1. Ag4Hf3S8 (P4332): HSE06 computed band gap 2.20 eV
2. scandium carbide (Sc₂C) (P3̄m1): HSE06+D3 computed band gap 0.00 eV
3. Ba₂SiSb₄ (C2/m): HSE06 (remark: without spin-orbit coupling) computed band gap 0.06 eV
4. magnesium manganese titanium oxide (MgMnTi₃O₈) (Pmn2₁): r2SCAN+U computed band gap 2.58 eV
5. thallium lanthanum oxide (TlLaO₂) (R3̄m): r2SCANh computed band gap 2.82 eV
6. magnesium beryllium telluride (MgBe₄Te₅) (I4̄): HSEsol computed band gap 2.69 eV
7. Ru2B (P42/mnm): HSE06 computed band gap 0.00 eV
8. copper gallium antimonide (CuGaSb₂) (Pca2₁): HSE06 computed band gap 0.00 eV
9. cubic In₂CdS₄: r²SCAN computed band gap 1.77 eV [measured: band gap = 2.35 eV (single crystal, room-temperature optical absorption)]
10. FeSbO₄ (I4₁md): HSE06 computed band gap 2.86 eV
11. Ra2PbTiO6 (Fm-3m): HSE06 computed band gap 2.63 eV
12. lithium zirconium nitride (Li₂Zr₃N₄) (P6₃mc), spin polarisation off: r²SCAN computed band gap 0.00 eV
13. strontium palladium oxide (SrPdO₃) (Pnma): HSE06 computed band gap 1.29 eV
14. ZnTeO₄ (Cmmm): HSE06 computed band gap 2.20 eV
15. MnGeO₄ (Cmmm): HSE06 computed band gap 2.35 eV
16. calcium titanium oxide (Ca₂Ti₃O₈) (C2/m): r2SCAN+rVV10 computed band gap 3.24 eV
17. ZnSb2 (Pbca): HSE06 computed band gap 0.88 eV
18. potassium cadmium gallium telluride (KCd₂GaTe₄) (I4̄2m): HSE06+D3 computed band gap 0.70 eV
19. LaSbS₃ (P2₁/c): r2SCANh computed band gap 2.26 eV
20. SiO₂ (Pm): HSE06 computed band gap 7.55 eV [measured: SiO2 (amorphous): band gap = 8.8 eV (photoconductivity threshold taken as the gap)]
21. aluminum antimonide (AlSb) (P6₃mc): r2SCAN+rVV10 computed band gap 1.42 eV [measured: AlSb (cubic, F-43m): band gap = 1.62 eV (298 K)]
22. ScBeCH (R3̄m): HSE06 computed band gap 0.00 eV
23. molybdenum iodide (MoI₃) (Pmmn): r2SCAN+rVV10 computed band gap 1.73 eV
24. Ga4AsP3 (P-43m): HSE06 computed band gap 1.94 eV [measured: GaP0.75As0.25 (alloy, F-43m): band gap = 2.12 eV (300 K, indirect, single-crystal epitaxial film, optical measurement)]